First-principles data

crystal  symmetry  case  theory  calculated band-gap energy [eV]  observed
LiBiO2  P4/nmm  -  vdW-DF3-opt2  0.8  -
CaCd8Hg15Mg8S32  I-4  -  HSEsol  1.8  -
AlAsSZn  R3m  -  HSE06+D3  2.3  -
P2Pt3S8  P-3m1  start: r²SCAN  GW (G0W0@r²SCAN)  3.3  -
tetragonal thallium indium ditelluride  -  -  r²SCAN+rVV10  0.7  band gap = 0.86 eV (indirect)
anatase (titanium dioxide)  -  -  DFT-HSE06  3.6  band gap = 3.2 eV (anatase)
Mg2N3V  C2/c  -  DFT-HSE06  0.5  -
CTh2  R-3m  -  r²SCAN+D4  0.0  -
AlGa2N3  Imm2  -  DFT-HSE06  3.8  AlGa2N3 (alloy, P63mc): band gap = 4.09 eV (film, photoluminescence peak)
C2F4O4S  P2_1/c  -  DD-RSH-CAM  12.7  -
ordered PbZr0.625Ti0.375O3  Pm  -  DFT-HSE06  3.6  -
Ba3Si6O9N4  P3  -  DFT-HSE06  6.0  -